Simulation summary

InGa2AlAs4 (Cm, monoclinic) was studied in r2SCAN, where its formation energy equals -0.46 eV/atom.

Within LDA, HfWO4 (P21/c, monoclinic) is found to have a formation energy of -2.91 eV/atom.

InAl2PAs2 (Imm2, orthorhombic) was studied in PBE, where its formation energy equals -0.42 eV/atom.

A two-dimensional (2D) nanosheet of Bi6Te6Se2S was studied in PBEsol, where its formation energy equals -0.26 eV/atom.

Within PET-OMat-S (machine-learned potential), CoNiB2 (P21/m, monoclinic) is found to have a formation energy of -0.30 eV/atom.

Li5NCl2 (P2/m) was studied in rev-vdW-DF2 (remark: doubtful: it includes the strain energy of another functional's geometry), where its formation energy equals -1.22 eV/atom.

ScAlN2 (P3m1, trigonal) was studied in WC (remark: doubtful: it includes the strain energy of another functional's geometry), where its formation energy equals -1.75 eV/atom.

Within MACE-MPA-0 (machine-learned potential), HfNbSe4 (P2/m, monoclinic) (remark: doubtful: it includes the strain energy of another functional's geometry) is found to have a formation energy of -1.04 eV/atom.

InGaAl2O6 (R3, rhombohedral) was studied in r2SCAN (remark: doubtful: it includes the strain energy of another functional's geometry), where its formation energy equals -2.56 eV/atom.

Within PBEsol+D3(BJ), Mg2PbO4 (Fd-3m, cubic) (remark: doubtful: it includes the strain energy of another functional's geometry) is found to have a formation energy of -2.03 eV/atom.

Si5C7 (Cm, monoclinic) was studied in r2SCAN, where its formation energy equals 0.41 eV/atom.

Within SCAN, a two-dimensional (2D) nanosheet of Bi3SbSe6 (remark: doubtful: it includes the strain energy of another functional's geometry) is found to have a formation energy of -0.28 eV/atom.

Within PBEsol, Hf3Ge2 (P4/mbm, tetragonal) is found to have a formation energy of -0.77 eV/atom.

Within PBEsol, ZnSiN2 (P3m1, trigonal) (remark: doubtful) is found to have a formation energy of -0.56 eV/atom.

Within PBE, LaCuSbO (P4/nmm, tetragonal) is found to have a formation energy of -1.69 eV/atom.

RuCo6 (C2/m, monoclinic) was studied in PET-OMat-S (machine-learned potential), where its formation energy equals 0.10 eV/atom.

PbZnSeTe (R3m, rhombohedral) was studied in LDA (remark: doubtful: it includes the strain energy of another functional's geometry), where its formation energy equals -0.22 eV/atom.

MgCd4Te5 (I-4m2, tetragonal) was studied in PBEsol, where its formation energy equals -0.46 eV/atom.

Within PET-OMAD-S (machine-learned potential), ZrTe2 (P-3m1, trigonal) (remark: doubtful: it includes the strain energy of another functional's geometry) is found to have a formation energy of -0.89 eV/atom. In experiments on it, the formation enthalpy is -294.1 kJ/mol (powder, 298.15 K, fluorine combustion calorimetry).

WMoSeTe3 (P21/m) was studied in rev-vdW-DF2, where its formation energy equals -0.26 eV/atom.

In2AlPSb2 (Cm, monoclinic) was studied in PBEsol, where its formation energy equals -0.15 eV/atom.

Within vdW-DF-cx, CoNiAl2 (P21, monoclinic) (remark: doubtful: it includes the strain energy of another functional's geometry) is found to have a formation energy of -0.53 eV/atom.

Within PBE+D3(BJ)+SOC, GaAl3B2As5P (Cm) (remark: doubtful: it includes the strain energy of another functional's geometry) is found to have a formation energy of -0.15 eV/atom.

Ru3IrO8 (P2/m) was studied in MS2 (remark: doubtful: it includes the strain energy of another functional's geometry), where its formation energy equals -1.13 eV/atom.

V2AlC MAX phase (P63/mmc) was studied in PET-OMat-S (machine-learned potential), where its formation energy equals -0.55 eV/atom. Experimentally, it has a formation enthalpy of -188 kJ/mol, or -0.488 eV per atom (give or take 0.037, at 298 K, from a reaction's equilibrium temperature).

Sn9Si7 (Cm) was studied in LDA (remark: doubtful: it includes the strain energy of another functional's geometry), where its formation energy equals 0.14 eV/atom.

A two-dimensional (2D) nanosheet of W2Zr2S6TeSe was studied in PBE (remark: doubtful: it includes the strain energy of another functional's geometry), where its formation energy equals -0.91 eV/atom.

Within r2SCAN, a two-dimensional (2D) nanosheet of MgP2TiS6 (C2, monoclinic) (1 layer) (remark: not the ground state; doubtful: it includes the strain energy of another functional's geometry) is found to have a formation energy of -0.86 eV/atom.

Within PET-MAD-S 1.6 (machine-learned potential), ScCu2N2Cl (P-6m2, hexagonal) is found to have a formation energy of -0.44 eV/atom.

Within PBEsol, MnFeCo (Fmm2, orthorhombic) (remark: doubtful) is found to have a formation energy of 0.10 eV/atom.

Within rev-vdW-DF2, MgSn2Ge3O6 (Pmm2, orthorhombic) (remark: doubtful: it includes the strain energy of another functional's geometry) is found to have a formation energy of -1.51 eV/atom.

K2PtF6 (P-3m1, trigonal) was studied in PBE, where its formation energy equals -2.15 eV/atom. In the lab, it shows a formation enthalpy of -2055 kJ/mol, or -2.367 eV per atom (at 298 K, by solution calorimetry).